Simulation summary

| formula | symmetry | case | method | remark | result | measured |
|---|---|---|---|---|---|---|
| Ba₃Mg₃Pd₃Zn₂Cd | Cm | - | r²SCAN | - | DOS near E_F (about ±0.4 eV) 0.531 states/eV per atom; highest zone-center phonon frequency of the computed cell 284.9 cm^-1; ΔE_mix vs. R3m BaMgPdZn and R3m BaMgPdCd 1.965 meV per atom | - |
| LaScSb | P4/nmm | - | r²SCAN | - | DOS near E_F (about ±0.4 eV) 1.056 states/eV per atom; highest zone-center phonon frequency of the computed cell 230.9 cm^-1 | - |
| AlIn₃N₂PAs | Pm | - | TASK | - | DOS near E_F (about ±0.4 eV) 0.068 states/eV per atom | - |
| KNa₃N₄Cl₂ | Cm | - | HSE | - | DOS near E_F (about ±0.4 eV) 0.299 states/eV per atom; ΔE_mix vs. C2/m K₂N₂Cl and C2/m Na₂N₂Cl 14.09 meV per atom | - |
| Mn₃Fe₅ | R32 | - | optB88-vdW | - | DOS near E_F (about ±0.4 eV) 1.808 states/eV per atom; spin polarization P close to the Fermi level 11.74 %; maximum atom-resolved spin moment 2.549 μ_B | - |
| Sr₄RuN₄ | C2/c | - | GGA-PBEsol | - | DOS near E_F (about ±0.4 eV) 0.475 states/eV per atom; highest zone-center phonon frequency of the computed cell 670.8 cm^-1 | - |
| Hf₂MnNi | Immm | - | r²SCAN | - | DOS near E_F (about ±0.4 eV) 0.772 states/eV per atom; highest zone-center phonon frequency of the computed cell 228.4 cm^-1 | - |
| Mg₂Y₆Ga₃Si | I4mm | - | HISS | - | DOS near E_F (about ±0.4 eV) 0.469 states/eV per atom | - |
| La₆Te₄SO | C2/m | at 8 GPa | optB88-vdW | - | DOS near E_F (about ±0.4 eV) 0.563 states/eV per atom | - |
| Y₂Mn₄Sn₃Si | Amm2 | - | GGA-PBEsol | not the ground state | DOS near E_F (about ±0.4 eV) 0.690 states/eV per atom; spin polarization P close to the Fermi level -12.06 %; isotropic shear modulus μ (Hill approximation) 37.38 GPa; polycrystalline Young's modulus (Hill) 100.3 GPa; highest zone-center phonon frequency of the computed cell 406.4 cm^-1; maximum atom-resolved spin moment 2.160 μ_B | - |
| YScS₂ | P4/mmm | - | mBEEF | - | DOS near E_F (about ±0.4 eV) 0.524 states/eV per atom; ΔE_mix vs. Fm3̄m ScS and Fm3̄m YS 31.80 meV per atom | - |
| B2 RhAl | Pm3̄m | - | GGA-PBEsol | - | DOS near E_F (about ±0.4 eV) 0.347 states/eV per atom | - |
| HfNiCuAl | Imm2 | - | LDA | - | DOS near E_F (about ±0.4 eV) 0.460 states/eV per atom | - |
| CSi13 | R3m | - | r²SCAN | - | DOS near E_F (about ±0.4 eV) 0.039 states/eV per atom | - |
| Co₈AgPd | C2/m | - | HSE | doubtful: the cell isn't fully relaxed | DOS near E_F (about ±0.4 eV) 0.360 states/eV per atom; spin polarization P close to the Fermi level -38.43 %; maximum atom-resolved spin moment 2.311 μ_B | - |
| CaPd₂Sn | C2/m | - | BEEF-vdW | - | DOS near E_F (about ±0.4 eV) 0.481 states/eV per atom | - |
| 1T-NbS2 | P-3m1 | - | rVV10 | - | DOS near E_F (about ±0.4 eV) 0.559 states/eV per atom; highest zone-center phonon frequency of the computed cell 376.7 cm^-1 | - |
| Pd₅Pb₇ | I4mm | on the lattice of Pd5Sn7 | GGA-PBEsol | - | DOS near E_F (about ±0.4 eV) 0.423 states/eV per atom | - |
| Zr₆Ni₂ON | C2/m | - | HSE | - | DOS near E_F (about ±0.4 eV) 0.430 states/eV per atom; ΔE_mix vs. Cmcm Zr₃NiO and Cmcm Zr₃NiN -5.417 meV per atom | - |
| NiPt₂Au₉ | C2/m | - | HSE12 | doubtful: the cells may be in different spin or electronic states, so their differences needn't come from the stated change | DOS near E_F (about ±0.4 eV) 0.295 states/eV per atom | - |
| Ca₂Pt₂Cd | C2/m | - | r²SCAN+SOC | - | DOS near E_F (about ±0.4 eV) 0.387 states/eV per atom | - |
| La3LuCu4O4 | I4mm | - | optPBE-vdW | - | DOS near E_F (about ±0.4 eV) 0.209 states/eV per atom | - |
| rock-salt HfN | Fm-3m | - | HSE03 | - | DOS near E_F (about ±0.4 eV) 0.269 states/eV per atom; highest zone-center phonon frequency of the computed cell 516.5 cm^-1 | - |
| Mg₄ZnCd₃In₄ | P4̄3m | - | r²SCAN | - | DOS near E_F (about ±0.4 eV) 0.348 states/eV per atom; highest zone-center phonon frequency of the computed cell 205.3 cm^-1; ΔE_mix vs. F4̄3m MgZnIn and F4̄3m MgCdIn -1.743 meV per atom | - |
| Mn₄Pd₄BiSb₃ | P4̄3m | - | HSE | doubtful | DOS near E_F (about ±0.4 eV) 0.296 states/eV per atom | - |
| HfNb2Ru3N6 | P312 | - | r²SCAN-L | - | DOS near E_F (about ±0.4 eV) 0.498 states/eV per atom | - |
| CdIr₃ | Imm2 | - | r²SCAN | - | DOS near E_F (about ±0.4 eV) 0.678 states/eV per atom; highest zone-center phonon frequency of the computed cell 228.4 cm^-1 | - |
| Zr₆Ti₄AgAu | I4/mmm | - | HISS | - | DOS near E_F (about ±0.4 eV) 0.763 states/eV per atom | - |
| Sn₂GeSi₉ | P3m1 | - | WC | - | DOS near E_F (about ±0.4 eV) 0.129 states/eV per atom | - |
| LuSbS4 | C2/c | - | GGA-PBEsol | doubtful: it relaxed to a cell whose proportions differ from the given one's by over 8% | DOS near E_F (about ±0.4 eV) 0.254 states/eV per atom; isotropic shear modulus μ (Hill approximation) 20.18 GPa; polycrystalline Young's modulus (Hill) 55.63 GPa; Voigt-Reuss-Hill Poisson ratio ν_VRH 0.378; polycrystalline longitudinal sound velocity 4.354 km/s; polycrystalline shear wave velocity 1.927 km/s | - |
| VAu₄ | C2/m | - | BEEF-vdW | - | DOS near E_F (about ±0.4 eV) 0.741 states/eV per atom; maximum atom-resolved spin moment 2.374 μ_B | VAu4 (I4/m): ordered moment = 1 μB (for V, pulsed-field magnetization) |
| In₃Al₂GaP₆ | C2/m | - | WC | - | DOS near E_F (about ±0.4 eV) 0.457 states/eV per atom | - |